TiNiGe2 [Pmn21]
functional: PET-OMat-S (machine-learned potential)
average volume per atom: 15.0 Å3/atom

Al6 Ge1 Si1 [P6̄m2]
functional: TPSS
average volume per atom: 16.3 Å3/atom

niobium pentoxide [Cmmm]
functional: DFT (LDA)
average volume per atom: 13.5 Å3/atom
experiment: Nb2O5 (C2/c): volume = 11.91 Å³/atom (diffraction)

Al4 Cu1 Ir1 [R3̄m]
functional: PET-OMAD-S (machine-learned potential)
average volume per atom: 16.3 Å3/atom

rock salt germanium telluride
functional: MACE-MPA-0 (machine-learned potential)
average volume per atom: 27.1 Å3/atom
experiment: volume = 27.16 Å³/atom (diffraction)

Bi4 Cd1 Si2 Zn1 [I4̄]
functional: DFT (PBEsol)
average volume per atom: 31.6 Å3/atom

Al4 As5 Ga1 [Cm]
functional: LAK
average volume per atom: 23.6 Å3/atom

Ge1 O8 Si1 Sn2 [Imm2]
functional: rigid-ion Morse (force field)
average volume per atom: 10.4 Å3/atom

SbGaSe2Te [Cm]
functional: rev-vdW-DF2
average volume per atom: 26.3 Å3/atom

Hg2 S3 Zn1 [Imm2]
functional: DFT (r2SCAN)
average volume per atom: 23.6 Å3/atom

Al1 As6 Ga4 Sc1 [Cm]
functional: DFT (PBE)
average volume per atom: 24.6 Å3/atom

Al3 As1 Bi1 Sb1 [P3m1]
functional: DFT (PBEsol)
average volume per atom: 27.9 Å3/atom

Ge1 Ni1 Pd1 Si1 [Pmn2₁]
functional: DFT (PBEsol)
average volume per atom: 13.9 Å3/atom

O6 Sn1 Sr2 Ti1 [Fm3̄m]
functional: DFT (LDA)
average volume per atom: 12.3 Å3/atom

S4 Sn1 Ti1 [P2/m]
functional: PBE+D3(BJ)
average volume per atom: 20.4 Å3/atom

GaAlP2 [P-4m2]
functional: DFT (PBEsol)
average volume per atom: 20.3 Å3/atom

Al1 B1 N2 [Pmc2₁]
functional: PET-OMat-S (machine-learned potential)
average volume per atom: 8.2 Å3/atom

Al1 Ga3 N4 [P3m1]
functional: MACE-MPA-0 (machine-learned potential)
average volume per atom: 11.4 Å3/atom

Al1 As2 Ga3 P1 Sb1 [Pm]
functional: optB88-vdW
average volume per atom: 24.5 Å3/atom

Au1 Cu1 Sn2 [Pnnm]
functional: SevenNet-l3i5 (machine-learned potential)
average volume per atom: 21.6 Å3/atom

Mo1 S8 Ti1 V1 W1 [Pmm2]
functional: PBE+D3(BJ)
average volume per atom: 17.3 Å3/atom

CaPbF4 [P21/m]
functional: DFT (PBEsol)
average volume per atom: 14.1 Å3/atom

SnF4 [I4/mmm]
functional: r2SCAN+D3(BJ)
average volume per atom: 12.8 Å3/atom
experiment: volume = 13.01 Å³/atom (diffraction)

Ga3 In1 O6 [P1]
functional: DFT (LDA)
average volume per atom: 10.7 Å3/atom

F1 H3 Na4 [Pm3̄m]
functional: r2SCAN+D3(BJ)
average volume per atom: 12.9 Å3/atom

4H-SnS2 [P63mc]
functional: PBE+D3
average volume per atom: 23.2 Å3/atom

Al1 As2 Ga1 In2 Sb2 [Pmm2]
functional: DFT (PBE)
average volume per atom: 30.0 Å3/atom

hexagonal close-packed palladium
functional: PW91
average volume per atom: 15.4 Å3/atom
experiment: Pd (Fm-3m): volume = 14.71 Å³/atom (diffraction)

C1 Sn7 [P4̄3m]
functional: DFT (PBEsol)
average volume per atom: 29.2 Å3/atom

As3 Ga4 In4 P5 [Amm2]
functional: GFN1-xTB (tight binding)
average volume per atom: 24.2 Å3/atom

H4 Li1 Na1 Pt1 [I4̄m2]
functional: DFT (PBE)
average volume per atom: 11.6 Å3/atom

Ge1 O6 Sc2 Ti1 [R3]
functional: MACE-MPA-0 (machine-learned potential)
average volume per atom: 12.2 Å3/atom